Computed values

Q: What does r²SCAN+D3(BJ) give for YGa4N5 (space group C2/m, monoclinic)?
A: The atomic volume is 10 Å3/atom.

Task: estimate the vdW-DF result for Ga2NP (space group P3m1, trigonal).
Answer: atomic volume 17 Å3/atom

Q: What does PET-OMat-S (machine-learned potential) give for Co3Ge2Se2 (space group R-3m, rhombohedral) (ε_[0001] = +1.2%, uniaxial)?
A: The atomic volume is 15 Å3/atom.

Task: estimate the DFT (PBE) result for La2NiSnO6 (space group P2_1/c, monoclinic) (collinear AFM, moments changing sign from one (001) plane to the next).
Answer: atomic volume 13 Å3/atom

Q: What does PET-OMat-S+D3(BJ) (machine-learned potential) give for rock-salt YN (space group Fm-3m) (+0.8% uniaxial strain along [110])?
A: The atomic volume is 14 Å3/atom.
Measurements on unstrained YN (Fm-3m) find a volume of 14.50 Å³/atom (diffraction).

Q: What does PBE+U give for Hg2V2OF6 (space group I4_1/amd, tetragonal)?
A: The atomic volume is 15 Å3/atom.

Task: estimate the DFT (PBEsol) result for ordered Zr0.5Hf0.5N (space group P4/mmm, tetragonal).
Answer: atomic volume 12 Å3/atom

Task: estimate the MACE-MPA-0 (machine-learned potential) result for NbZrO4 (space group P-4m2, tetragonal).
Answer: atomic volume 11 Å3/atom

Task: estimate the SevenNet-l3i5 (machine-learned potential) result for fcc Au (P = 6 GPa).
Answer: atomic volume 17 Å3/atom
In the lab, Au (Fm-3m) at ambient pressure shows a volume of 16.96 Å³/atom (diffraction).

Task: estimate the revPBE result for RbAuC2N2 (space group R-3) (+0.8% biaxial strain in the (0001) plane).
Answer: atomic volume 30 Å3/atom
In the lab, unstrained RbAuC2N2 (C2/c) shows a volume of 22.07 Å³/atom (diffraction).

Q: What does DFT (PBE) give for Cd2AsCl (space group R-3m)?
A: The atomic volume is 25 Å3/atom.

Q: What does MACE-MPA-0 (machine-learned potential) give for Co2Ni2Cu4Al7 (space group P3m1, trigonal) (biaxially strained by -2.4% in the (0001) plane)?
A: The atomic volume is 14 Å3/atom.